First-principles data

According to PBE, TiCuAl<sub>4</sub>(100) surface in P4/nmm (6.1 Å thick film) has a density of states within about 0.2 eV of the Fermi level of 0.799 states/eV per atom.

According to PBE, RuPd<sub>4</sub>AlI<sub>2</sub> in I4/mmm has a density of states within about 0.2 eV of the Fermi level of 0.827 states/eV per atom.

At the PBEsol level, BaAl<sub>4</sub> in I4/mmm shows a density of states within about 0.2 eV of the Fermi level of 0.276 states/eV per atom.

At the PBE level, AlIr(11-20) surface in R-3m (5.6 Å thick film) (remark: doubtful) shows a density of states within about 0.2 eV of the Fermi level of 0.896 states/eV per atom.

At the PBE level, FeCoNi(010) surface in Imm2 (5.3 Å thick film) shows a density of states within about 0.2 eV of the Fermi level of 1.248 states/eV per atom, a spin polarisation near the Fermi level of -71.30 % and a largest spin moment on one atom of 2.860 μB.

At the PBE+D3(BJ) level, HfZrSe<sub>2</sub>Te<sub>2</sub> in P2/m shows a density of states within about 0.2 eV of the Fermi level of 0.211 states/eV per atom.

According to PBE, a 2D slab of HfSTe in P3m1 (2 ML) has a density of states within about 0.2 eV of the Fermi level of 0.213 states/eV per atom.

According to PBE, PtPd<sub>2</sub>(001) surface in I4/mmm (5.9 Å thick film) has a density of states within about 0.2 eV of the Fermi level of 2.242 states/eV per atom.

According to PBEsol, Ti<sub>2</sub>NbN<sub>3</sub> in I4/mmm has a density of states within about 0.2 eV of the Fermi level of 0.419 states/eV per atom.

According to PBEsol, the (001) surface of TaW2 in Fmmm (6.8 Å film) has a density of states within about 0.2 eV of the Fermi level of 0.891 states/eV per atom.

At the PBEsol level, TaRuNiAl(110) surface in P4mm (8.6 Å thick film) shows a density of states within about 0.2 eV of the Fermi level of 0.756 states/eV per atom.

At the vdW-DF-cx level, CoNiCuAl<sub>3</sub>(010) surface in Amm2 (4.1 Å thick film) shows a density of states within about 0.2 eV of the Fermi level of 0.560 states/eV per atom.

At the PBE+D3(BJ) level, a 2D slab of HfSeTe in P3m1 (2 ML) shows a density of states within about 0.2 eV of the Fermi level of 0.202 states/eV per atom.

At the PBE level, CsCl-type LiAg in Pm-3m shows a density of states within about 0.2 eV of the Fermi level of 0.291 states/eV per atom and a mean Fermi velocity of 8.930 10⁵ m/s.

According to PBE, MnFePtCo(110) surface in P4mm (4.1 Å thick film) has a density of states within about 0.2 eV of the Fermi level of 0.597 states/eV per atom, a spin polarisation near the Fermi level of -18.05 % and a largest spin moment on one atom of 3.756 μB.

At the PBE level, Cr3Te4 in C2/m shows a density of states within about 0.2 eV of the Fermi level of 0.345 states/eV per atom, a spin polarisation near the Fermi level of 65.53 % and a largest spin moment on one atom of 3.753 μB. Measurements on it find an ordered moment of 2.68 μB (monoclinic, single crystal, for Cr, 3 K, field-dependent magnetization M(H)).

According to WC, PtInGa in F-43m has a density of states within about 0.2 eV of the Fermi level of 0.413 states/eV per atom and a mean Fermi velocity of 10.10 10⁵ m/s.

At the revPBE level, W2MoSi6 in C2/m shows a density of states within about 0.2 eV of the Fermi level of 0.089 states/eV per atom.

According to LDA, Cu<sub>3</sub>Sn(0001) surface in P6<sub>3</sub>/mmc (4.3 Å thick film) has a density of states within about 0.2 eV of the Fermi level of 0.514 states/eV per atom.

At the optB88-vdW level, CSi<sub>3</sub> in P3m1 shows a density of states within about 0.2 eV of the Fermi level of 0.176 states/eV per atom and a mean Fermi velocity of 4.512 10⁵ m/s.

At the PBEsol level, the (10-10) surface of RhB in P63/mmc (8.7 Å film) shows a density of states within about 0.2 eV of the Fermi level of 0.222 states/eV per atom.

According to RPBE, the (11-20) surface of AgCuAl in P3m1 (4.2 Å film) has a density of states within about 0.2 eV of the Fermi level of 0.537 states/eV per atom.

According to PBEsol, eta-AuSn<sub>4</sub> in Ccce has a density of states within about 0.2 eV of the Fermi level of 0.455 states/eV per atom.

According to RPBE, hexagonal close-packed elemental sodium(0001) surface (6.2 Å thick film) has a density of states within about 0.2 eV of the Fermi level of 0.482 states/eV per atom.